DFT results

r²SCAN+rVV10 predicts that Bi2AlCs3 (No. 61) has a cell volume per atom of 46.5 Å³/atom.
r²SCAN gives CuZn2GaSe4 (P-42m) a cell volume per atom of 22.2 Å³/atom.
GGA-PBEsol gives BaTb2PdO5 (Pnma) a cell volume per atom of 14.2 Å³/atom. In the lab, BaTb2PdO5 (P4/mbm) shows a volume of 14.06 Å³/atom (diffraction).
r²SCAN predicts that Mo4BiCs5O16 (No. 15) has a cell volume per atom of 20.2 Å³/atom.
r²SCAN predicts that Tb5YN4 (Cm) has a cell volume per atom of 18.5 Å³/atom.
r²SCAN+rVV10 predicts that NaPrS2 (P4/mmm) has a cell volume per atom of 23.9 Å³/atom.
r²SCAN+rVV10 gives K3BaPr4CuSeS8 (Pmm2) a cell volume per atom of 28.7 Å³/atom.
r²SCAN+rVV10 gives copper antimony ditelluride (CuSbTe2) (No. 156) a cell volume per atom of 28.0 Å³/atom.
r²SCAN gives Ga5Rh (No. 140) a cell volume per atom of 16.7 Å³/atom.
r²SCAN+U predicts that FeMn7NO17 (No. 1) has a cell volume per atom of 10.6 Å³/atom.
rev-vdW-DF2 gives AlSb(BO3)2 (R-3) a cell volume per atom of 10.0 Å³/atom.
r²SCAN+rVV10 gives TaTl3S2 (No. 160) a cell volume per atom of 23.9 Å³/atom.